Computed values

PET-MAD-S 1.6 (machine-learned potential) run on K2Li4PSb (Pmm2) finished: softest optical mode frequency at q = 0 (negative if unstable) = 73.93 cm-1
M06-SX run on orthorhombic ordered AgAuTe₀.₅Se₀.₅ (#35) finished: computed bandgap energy = 0.68 eV
LAK run on orthorhombic ordered Ga₀.₂₅Al₀.₇₅As₀.₂₅P₀.₅Sb₀.₂₅ (#38) (remark: doubtful: the cell isn't fully relaxed) finished: average volume per atom = 23.8 Å³ per atom
r2SCAN+D3(BJ) run on zinc-blende BP (F-43m) finished: computed smallest direct gap = 3.618 eV [observed: BP (F-43m): smallest direct gap = 4.25 eV (film, photo- and electroreflectance)]
DFT-HSE06 run on B3AlN3As (Amm2), at 1.5 GPa finished: softest optical mode frequency at q = 0 (negative if unstable) = -153.6 cm-1
DFT-r2SCAN run on AgBSSe (I212121) finished: static εr = 10.2
DFT-PBEsol run on orthorhombic TaTi₂W₂Mo (#38) finished: DOS within ~0.2 eV of EF = 1.067 states/eV per atom, GH = 77.66 GPa, Hill-averaged Young's modulus = 207.9 GPa, Drude ħω_p (rms average over x, y and z) = 5.709 eV, ρ × λ (directional average) = 7.206 10⁻¹⁶ Ω m², ν_VRH = 0.339
DFT-PBEsol run on Y2CuGe (Amm2) (remark: without LO-TO splitting) finished: highest optical phonon frequency at Γ = 205 cm-1
r2SCAN+rVV10 run on ScHBrI (P63mc) finished: average volume per atom = 21.5 Å³ per atom
DFT-PBEsol run on rhombohedral FrLuSe₂ (#166) finished: effective mass of electrons = 0.40 mₑ
DFT-HSE06 run on rhombohedral Zr₂RuCo₃ (#166) (remark: doubtful: the cells may be in different spin or electronic states, so their differences needn't come from the stated change) finished: DOS within ~0.2 eV of EF = 0.641 states/eV per atom
r2SCANh run on trigonal GaB₂P₃ (#156) finished: average volume per atom = 14.2 Å³ per atom